DFT results

With WC, we obtain for AuCd in P63/mmc an atomic volume of 21.6 Å³ per atom. When AuCd (Pm-3m) is measured, the volume is 18.30 Å³/atom (diffraction). With PBEsol, we obtain for rosiaite (PbSb2O6) an atomic volume of 14.7 Å³ per atom. Experiment gives it a volume of 14.49 Å³/atom (diffraction). Calculations on B2 TiRu in Pm-3m with WC yield an atomic volume of 14.2 Å³ per atom. Measurements on it find a volume of 14.47 Å³/atom (diffraction). Calculations on Na2O in Fm-3m (at 10 GPa) with PET-OMAD-S (machine-learned potential) yield an atomic volume of 12.2 Å³ per atom. In experiments on Na2O (Fm-3m) at ambient pressure, the volume is 14.25 Å³/atom (diffraction). With r2SCAN, we obtain for Ag an atomic volume of 17.3 Å³ per atom. When Ag (Fm-3m) is measured, the volume is 17.06 Å³/atom (diffraction). Calculations on 8H-SiC (relaxed from P63mc polymorph 1) with LDA yield an atomic volume of 10.2 Å³ per atom. Measurements on it find a volume of 10.34 Å³/atom (8-layer polytype, diffraction). With PBEsol, we obtain for IrCuAl4 in I422 an atomic volume of 15.0 Å³ per atom. With PBE, we obtain for TaHfC2 in P4/mmm an atomic volume of 11.7 Å³ per atom. Calculations on ThCr2Si2-type LaCo2Si2 in I4/mmm with PBEsol yield an atomic volume of 15.6 Å³ per atom. Experiment gives it a volume of 16.27 Å³/atom (diffraction). Calculations on rock-salt SrS (1 GPa) with r2SCAN yield an atomic volume of 27.1 Å³ per atom. Measurements on SrS (Fm-3m) at ambient pressure find a volume of 27.26 Å³/atom (diffraction). Calculations on SrIr2 in Fd-3m with r2SCAN+SOC yield an atomic volume of 19.1 Å³ per atom. With PBEsol, we obtain for alpha-CsCl in Pm-3m (at 1.5 GPa) an atomic volume of 31.5 Å³ per atom. When CsCl (Pm-3m) at ambient pressure is measured, the volume is 34.84 Å³/atom (diffraction). Calculations on CoNi3Si8 in Pm-3m with PBE yield an atomic volume of 13.2 Å³ per atom. Calculations on rock-salt ScN in Fm-3m (at 4 GPa) with PET-OMat-S (machine-learned potential) yield an atomic volume of 11.3 Å³ per atom. In the lab, ScN (Fm-3m) at ambient pressure shows a volume of 11.39 Å³/atom (diffraction). With PET-OMAD-S (machine-learned potential), we obtain for Zn2SeO in P-4m2 an atomic volume of 16.4 Å³ per atom. Calculations on SrAl2Ga2 in P-3m1 with PET-MAD-S 1.6 (machine-learned potential) yield an atomic volume of 24.0 Å³ per atom. Calculations on Rb in Im-3m with optB88-vdW yield an atomic volume of 71.2 Å³ per atom. When Rb (Im-3m) is measured, the volume is 88.23 Å³/atom (77 K, diffraction). With revPBE+D3(BJ)+SOC, we obtain for Li3Sb in Fm-3m an atomic volume of 15.3 Å³ per atom. Measurements on it find a volume of 17.75 Å³/atom (diffraction). Calculations on B2 RhAl in Pm-3m (-1% uniaxial strain along [111]) with LDA yield an atomic volume of 12.8 Å³ per atom. Calculations on InAlP2 in P3m1 with PBE yield an atomic volume of 23.5 Å³ per atom. Calculations on hcp La in P63/mmc with PET-OMat-S (machine-learned potential) yield an atomic volume of 37.6 Å³ per atom. Measurements on La (Fm-3m) find a volume of 37.30 Å³/atom (diffraction). Calculations on Heusler LiIrGa2 (9 GPa) with PBEsol yield an atomic volume of 12.9 Å³ per atom. As measured, LiIrGa2 (Fm-3m) at ambient pressure has a volume of 13.53 Å³/atom (diffraction). Calculations on NbRu2Ta in Fm-3m with LDA yield an atomic volume of 15.1 Å³ per atom. Calculations on AuAgLi2 in Fm-3m with LDA yield an atomic volume of 14.1 Å³ per atom. With CHGNet 0.3.0 (machine-learned potential), we obtain for NbW in Pm-3m (1 + 1 superlattice) an atomic volume of 17.2 Å³ per atom. With LDA, we obtain for BeHfSi in P63/mmc an atomic volume of 13.5 Å³ per atom. With r2SCAN, we obtain for H-phase Ti2CS (5 GPa) an atomic volume of 12.2 Å³ per atom. In the lab, Ti2CS (P63/mmc) at ambient pressure shows a volume of 12.49 Å³/atom (diffraction). Calculations on cuprite Cu2O with rigid-ion Morse (force field) yield an atomic volume of 13.0 Å³ per atom. When it is measured, the volume is 12.97 Å³/atom (diffraction). Calculations on hexagonal MoP (-1% [11-20] uniaxial strain) with PBEsol yield an atomic volume of 14.1 Å³ per atom. Measurements on unstrained MoP (P-6m2) find a volume of 14.35 Å³/atom (diffraction). Calculations on TiCuAl2 in P3m1 with r2SCAN yield an atomic volume of 15.0 Å³ per atom. Calculations on Cd2ZnTe3 in I-4m2 with RPBE yield an atomic volume of 35.1 Å³ per atom. With LDA, we obtain for CsCl-type RuAl an atomic volume of 13.0 Å³ per atom. In the lab, it shows a volume of 13.39 Å³/atom (diffraction).